DFT results

- ScSbTe (space group Pnma, #62): HSEsol calculated band gap 0.20 eV
- In6TeO12 (space group R-3, #148): HSE calculated band gap 2.89 eV
- RuY6O12 (space group R-3, #148): HSE calculated band gap 1.08 eV
- Ti2BaO5 (space group C2, #5): HSE calculated band gap 3.65 eV [expt.: optical gap 3.4 eV (roughly, at an unstated temperature, from the optical absorption edge, on a single crystal)]
- In2TiO5 (space group Pnma): DD-r2SCANH with spin-orbit coupling calculated band gap 4.37 eV
- CsAsOF4 (space group P21/c): HSE calculated band gap 6.47 eV
- Sn2Bi2Se5 (space group P-3m1, #164): HSE calculated band gap 0.59 eV
- ReO3-type HfCaF6: HSE calculated band gap 9.53 eV
- MgCu2SiTe4 (space group I-42m, #121): an optimally tuned hybrid with spin-orbit coupling calculated band gap 1.75 eV
- La2SiO5 (space group P21/c): DD-r2SCANH with spin-orbit coupling calculated band gap 7.45 eV [expt.: optical gap 4.94 eV (undoped, indirect Tauc plot, diffuse reflectance)]
- half-Heusler PdLuSb (space group F-43m, #216): HSE calculated band gap 0.38 eV
- HfMgO3 (space group R3c, #161): HSE calculated band gap 6.92 eV
- CuPt-ordered Ga0.5Al0.5As: G0W0 with spin-orbit coupling calculated band gap 1.88 eV
- Cr5Ba5O14 (space group P-3m1, #164): HSE calculated band gap 0.30 eV
- TiNiZn3 (space group Pm-3m): r²SCAN calculated band gap 0.00 eV
- RbAuS2 (space group P4/mbm): HSE calculated band gap 2.14 eV